RhZn2Ga in P63/mmc
functional: SOGGA
enthalpy of formation: -0.33 eV atom⁻¹

Pb2SnSSe2 in P-3m1
functional: DFT-PBEsol
atomic volume: 26.8 Å³ per atom

MgBi2O6 in P-31m
functional: MS-PBEl
electron effective mass: 0.18 mₑ

Ti2RuNiAl2 in P-6m2
functional: DFT-PBEsol
enthalpy of formation: -0.51 eV atom⁻¹

MgNi2P2 in Fmmm
functional: HSE12
density of electronic states g(E) within roughly 0.4 eV on either side of the Fermi level: 0.272 states/eV per atom

B19 VPt
functional: DFT (r2SCAN)
atomic volume: 14.0 Å³ per atom
measured: VPt (P4/mmm): volume = 14.08 Å³/atom (diffraction)

TaAl5 in Cm
functional: DFT-PBEsol
λep: 0.388
conduction-electron mean free path at 300 K: 9.746 nm

GdIr2Si2 in I4/mmm, biaxially strained by +1% in the (001) plane
functional: hybrid DFT (HSE06)
total magnetic moment per atom: 0.00 μB per atom